tetragonal Na2HgS2 in No. 139 was studied in r2SCAN (remark: doubtful), where its formation energy equals -0.9 eV/atom.
tetragonal NbTaW2 in No. 123 was studied in PBE+rVV10L, where its formation energy equals -0.1 eV/atom.
cubic Sc4As3P in No. 221 was studied in PBEsol, where its formation energy equals -1.4 eV/atom.
orthorhombic ScGa2InN4 in No. 65 was studied in MACE-MPA-0 (machine-learned potential), where its formation energy equals -0.4 eV/atom.
tetragonal Ti2NbCN2 in No. 107 was studied in SCAN (remark: doubtful: it includes the strain energy of another functional's geometry), where its formation energy equals -1.4 eV/atom.
tetragonal B2NAs in No. 115 was studied in revTPSS, where its formation energy equals 0.1 eV/atom.
Within rev-vdW-DF2, orthorhombic TiVSiGe in No. 35 (remark: doubtful: it includes the strain energy of another functional's geometry) is found to have a formation energy of -0.3 eV/atom.
Within LDA, B2 LuIr in No. 221 is found to have a formation energy of -0.9 eV/atom. When it is measured, the formation enthalpy is -171 kJ/mol (298 K, high temperature calorimetry).
cubic W3Ag in No. 221 was studied in PET-OMat-S (machine-learned potential), where its formation energy equals 0.5 eV/atom.
tetragonal TaRuNiAl in No. 99 was studied in PBEsol, where its formation energy equals -0.5 eV/atom.
Within PBEsol, Zr3NbN4 in Pm-3m is found to have a formation energy of -1.7 eV/atom.
tetragonal GaBP2 in No. 115 was studied in PET-OMAD-S (machine-learned potential), where its formation energy equals -0.2 eV/atom.
trigonal ZrWN in No. 156 was studied in LDA, where its formation energy equals -0.9 eV/atom.
Within SCAN, tetragonal HgAl2S4 in No. 82 (remark: doubtful: it includes the strain energy of another functional's geometry) is found to have a formation energy of -1.0 eV/atom.
TiNbAl2 in I-4m2 was studied in PBE, where its formation energy equals -0.3 eV/atom.
scheelite strontium tungsten oxide was studied in PBE, where its formation energy equals -2.7 eV/atom. Experiment gives SrWO4 (I41/a) a formation enthalpy of -1639 kJ/mol, or -2.832 eV/atom (298 K, Barin's thermochemical tables).
Within PBE, tetragonal Ti2VC3 in No. 139 (remark: doubtful: it includes the strain energy of another functional's geometry) is found to have a formation energy of -0.7 eV/atom.
Within PET-OMat-S (machine-learned potential), GaAl2AsN4 in I-42m is found to have a formation energy of -0.5 eV/atom.
Within SevenNet-l3i5 (machine-learned potential), hexagonal CrPb2 in No. 180 is found to have a formation energy of 0.5 eV/atom.
Within r2SCAN, rhombohedral ZrTiC in No. 160 is found to have a formation energy of -0.7 eV/atom.
Within PBEsol, HfNbN in P4/nmm is found to have a formation energy of -1.2 eV/atom.
Within r2SCAN, L10 NiCu is found to have a formation energy of 0.1 eV/atom.
rock-salt TiN in Fm-3m was studied in r2SCAN, where its formation energy equals -2.0 eV/atom. In experiments on TiN (Fm-3m), the formation enthalpy is -337.86 kJ/mol (298 K).
Within r2SCAN+SOC, trigonal GaB2N2P in No. 156 is found to have a formation energy of -0.5 eV/atom.
Within PET-OMAD-S (machine-learned potential), Ca2AsCl in R-3m is found to have a formation energy of -1.7 eV/atom.
Within SevenNet-l3i5 (machine-learned potential), trigonal AgCuSn3 in No. 156 is found to have a formation energy of 0.1 eV/atom.
Within PBEsol, tetragonal InAl2NAs2 in No. 119 is found to have a formation energy of -0.4 eV/atom.
Within SevenNet-0 (machine-learned potential), NaTl-type lithium aluminide is found to have a formation energy of -0.2 eV/atom. When it is measured, the formation enthalpy is -13 kcal/mol, or -0.282 eV/atom (298 K).
VWCN in R3m was studied in LAK, where its formation energy equals -0.3 eV/atom.
Within PBE, trigonal HfZrCO in No. 156 is found to have a formation energy of -1.7 eV/atom.
Ni3CdP in Pm-3m was studied in PBE (remark: doubtful: it includes the strain energy of another functional's geometry), where its formation energy equals -0.1 eV/atom.
Zr3WN4 in Pm-3m was studied in PET-OMat-S (machine-learned potential), where its formation energy equals -1.3 eV/atom.